Computed values

Q: What does PBEsol give for BaNbSb2 (I4/mmm)?
A: The shear modulus (Hill average) is 30.23 GPa, the Young's modulus (Hill average) is 77.43 GPa, the elastic constant C11 is 93.51 GPa, the elastic constant C12 is 65.15 GPa, the elastic constant C13 is 33.76 GPa and the elastic constant C33 is 85.61 GPa.

Task: estimate the PBE result for Hf3Ge3N8 (R-3m).
Answer: shear modulus (Hill average) 111.5 GPa, Young's modulus (Hill average) 280.8 GPa, elastic constant C11 357.0 GPa, elastic constant C12 108.3 GPa, elastic constant C13 108.2 GPa and elastic constant C33 391.2 GPa

Q: What does r2SCAN+D3(BJ) give for InGaSb2 (P3m1) (remark: doubtful)?
A: The shear modulus (Hill average) is 26.15 GPa, the Young's modulus (Hill average) is 66.60 GPa, the elastic constant C11 is 85.26 GPa, the elastic constant C12 is 34.88 GPa, the elastic constant C13 is 23.53 GPa and the elastic constant C33 is 107.5 GPa.

Q: What does GFN1-xTB (tight binding) give for CdPb4Se3Te2 (Cm)?
A: The shear modulus (Hill average) is 24.17 GPa, the Young's modulus (Hill average) is 65.28 GPa, the Poisson's ratio (Hill average) is 0.350, the longitudinal speed of sound in a polycrystal is 3.476 km/s, the transverse speed of sound in a polycrystal is 1.669 km/s and the elastic Debye temperature is 185.3 K.

Task: estimate the MACE-MPA-0 (machine-learned potential) result for Al2Ga6SbAs7 (P3m1).
Answer: shear modulus (Hill average) 30.72 GPa, Young's modulus (Hill average) 79.80 GPa, elastic constant C11 108.4 GPa, elastic constant C12 49.94 GPa, elastic constant C13 35.59 GPa and elastic constant C33 136.4 GPa

Q: What does PBE give for NaBaIn3P4 (P-43m) (remark: doubtful)?
A: The shear modulus (Hill average) is 6.04 GPa, the Young's modulus (Hill average) is 17.27 GPa, the elastic constant C11 is 57.07 GPa, the elastic constant C12 is 32.70 GPa, the elastic constant C44 is 3.62 GPa and the Poisson's ratio (Hill average) is 0.429.

Task: estimate the PBEsol result for As3Sb (Pm).
Answer: shear modulus (Hill average) 29.55 GPa, Young's modulus (Hill average) 74.41 GPa, Poisson's ratio (Hill average) 0.259, longitudinal speed of sound in a polycrystal 3.837 km/s, transverse speed of sound in a polycrystal 2.188 km/s and elastic Debye temperature 253.4 K

Task: estimate the PET-OMAD-S (machine-learned potential) result for ZrAgZnC2 (zirconium silver zinc carbide) (I-4m2).
Answer: shear modulus (Hill average) 15.72 GPa, Young's modulus (Hill average) 44.88 GPa, elastic constant C11 142.1 GPa, elastic constant C12 106.1 GPa, elastic constant C13 69.52 GPa and elastic constant C33 153.4 GPa

Task: estimate the PET-OMat-S (machine-learned potential) result for PtCo2GaAl2 (Cmmm).
Answer: shear modulus (Hill average) 58.47 GPa and Young's modulus (Hill average) 157.6 GPa

Task: estimate the MACE-MPA-0 (machine-learned potential) result for LaSi2TaO8 (I-4).
Answer: shear modulus (Hill average) 41.33 GPa, Young's modulus (Hill average) 115.1 GPa, elastic constant C11 309.0 GPa, elastic constant C12 195.2 GPa, elastic constant C13 120.9 GPa and elastic constant C33 199.5 GPa

Q: What does PET-OMat-S (machine-learned potential) give for PdNiB2 (palladium nickel boride) (Pmn21)?
A: The shear modulus (Hill average) is 54.46 GPa, the Young's modulus (Hill average) is 149.8 GPa, the Poisson's ratio (Hill average) is 0.376, the longitudinal speed of sound in a polycrystal is 5.746 km/s, the transverse speed of sound in a polycrystal is 2.565 km/s and the elastic Debye temperature is 408.8 K.

Task: estimate the PET-OMAD-S (machine-learned potential) result for rock-salt ZrC (Fm-3m).
Answer: shear modulus (Hill average) 141.1 GPa, Young's modulus (Hill average) 351.3 GPa, elastic constant C11 493.0 GPa, elastic constant C12 97.92 GPa, elastic constant C44 112.3 GPa and Poisson's ratio (Hill average) 0.245
Measurements on it find a shear modulus of 173 GPa (face-centred cubic), a Young's modulus of 400 GPa (298 K), a C11 of 472 GPa (cubic, single crystal, 298 K), a C12 of 98.7 GPa (cubic, single crystal, 298 K), a C44 of 159.3 GPa (single crystal, 298 K, carbon-deficient, ZrC0.89 to ZrC0.94) and a Poisson's ratio of 0.2.

Task: estimate the PET-OMat-S (machine-learned potential) result for IrCo2Si6 (iridium cobalt silicide) (Immm).
Answer: shear modulus (Hill average) 54.56 GPa and Young's modulus (Hill average) 148.6 GPa

Q: What does r2SCAN+D3(BJ)-ATM give for K2PdC2 (potassium palladium carbide) (P-3m1)?
A: The shear modulus (Hill average) is 16.58 GPa, the Young's modulus (Hill average) is 43.59 GPa, the elastic constant C11 is 41.43 GPa, the elastic constant C12 is 20.29 GPa and the elastic constant C13 is 11.84 GPa.

Q: What does r2SCAN+rVV10 give for HfTiS4 (P-3m1)?
A: The shear modulus (Hill average) is 28.71 GPa, the Young's modulus (Hill average) is 69.60 GPa, the elastic constant C11 is 155.9 GPa, the elastic constant C12 is 31.31 GPa and the elastic constant C13 is 9.13 GPa.

Task: estimate the SevenNet-l3i5 (machine-learned potential) result for bcc Fe (Im-3m).
Answer: shear modulus (Hill average) 56.67 GPa, Young's modulus (Hill average) 143.7 GPa, elastic constant C11 134.7 GPa, elastic constant C12 87.27 GPa, elastic constant C44 100.2 GPa and Poisson's ratio (Hill average) 0.268
As measured, it has a shear modulus of 81.6 GPa (bcc), a Young's modulus of 200 GPa (α), a C11 of 226 GPa (α, 298 K), a C12 of 135.4 GPa (single crystal, 300 K), a C44 of 117 GPa (298 K, ambient conditions) and a Poisson's ratio of 0.29 (Armco iron).